1. IrRhCo<sub>2</sub>Ti<sub>2</sub>Si<sub>2</sub> (P-4m2, #115): HSE06 hybrid DFT computed least direct gap 1.14 eV
2. Na<sub>3</sub>OsO<sub>6</sub>H<sub>2</sub> (P2<sub>1</sub>/m, #11): HSE06 hybrid DFT computed least direct gap 2.23 eV
3. PdRaCl<sub>6</sub> (R-3m, #166): HSE06 hybrid DFT computed least direct gap 1.79 eV, computed band gap with spin-orbit coupling 1.78 eV, computed least direct gap with spin-orbit coupling 1.78 eV
4. Y2CuFeO6 (P21/c): HSE06 hybrid DFT computed least direct gap 1.87 eV
5. TlRbSe<sub>4</sub> (Cm, #8): HSE06 hybrid DFT computed least direct gap 0.20 eV, computed band gap with spin-orbit coupling 0.08 eV, computed least direct gap with spin-orbit coupling 0.08 eV
6. NH<sub>4</sub>CdPO<sub>4</sub>·H<sub>2</sub>O (Pnma, #62): r2SCAN+rVV10 computed least direct gap 4.05 eV
7. Be<sub>2</sub>Na<sub>2</sub>Si<sub>3</sub>O<sub>9</sub> (Pnma, #62): HSE06 hybrid DFT computed least direct gap 6.42 eV, computed band gap with spin-orbit coupling 6.42 eV
8. Cu2F5 (C2/c): HSE06 hybrid DFT computed least direct gap 1.16 eV
9. TmLiCs<sub>2</sub>Br<sub>6</sub> (Fm-3m, #225): r2SCAN+rVV10 (remark: 4f levels left out) computed least direct gap 4.79 eV
10. scandium tungstate (Pbcn, #60): HSE06 hybrid DFT computed least direct gap 5.86 eV, computed band gap with spin-orbit coupling 5.76 eV, computed least direct gap with spin-orbit coupling 5.85 eV
11. PaGaInCl<sub>6</sub> (P-31c, #163): HSE06 hybrid DFT computed least direct gap 3.38 eV
12. BaInBi (P3m1): HSE06 hybrid DFT computed least direct gap 0.69 eV, computed band gap with spin-orbit coupling 0.28 eV, computed least direct gap with spin-orbit coupling 0.30 eV
13. higher manganese silicide Mn<sub>4</sub>Si<sub>7</sub>: HSE06 hybrid DFT computed least direct gap 1.32 eV; vs experiment: Mn4Si7 (P-4c2): smallest direct gap = 0.9 eV (film, optical absorption)
14. C<sub>14</sub>H<sub>6</sub>CuN<sub>7</sub> (C222<sub>1</sub>, #20): HSE06 hybrid DFT computed least direct gap 3.36 eV, computed band gap with spin-orbit coupling 3.23 eV
15. V<sub>2</sub>FeS<sub>4</sub> (P1, #1): HSE06 hybrid DFT computed least direct gap 1.30 eV
16. InLiF<sub>4</sub> (Pbcn, #60): HSE06 hybrid DFT computed least direct gap 6.63 eV, computed band gap with spin-orbit coupling 6.63 eV